DFT results

With r2SCAN+rVV10, we obtain for PbSn2F6 (P1) a mean atomic volume of 17.2 Å³/atom.
Measurements on Ba2NiOsO6 (P-3m1) find a volume of 13.36 Å³/atom (diffraction). With r²SCAN, we obtain for double perovskite Ba2NiOsO6 a mean atomic volume of 13.0 Å³/atom.
Calculations on TaNiSi (#189) with r²SCAN yield a mean atomic volume of 13.3 Å³/atom.
When V2MoO8 (Cmm2) is measured, the volume is 13.18 Å³/atom (diffraction). With r2SCAN+rVV10, we obtain for V2MoO8 (#1) (without spin polarization) a mean atomic volume of 12.9 Å³/atom.
Calculations on Li2CdGe (#194) with r²SCAN yield a mean atomic volume of 18.5 Å³/atom.
Calculations on Mg2NiCo2O5 (I4/mmm) with r2SCAN+U yield a mean atomic volume of 9.4 Å³/atom.
Calculations on CoIBr (#9) with r2SCAN+U+rVV10 yield a mean atomic volume of 32.4 Å³/atom.
With r²SCAN, we obtain for Cu4V2O9 (#1) a mean atomic volume of 12.2 Å³/atom.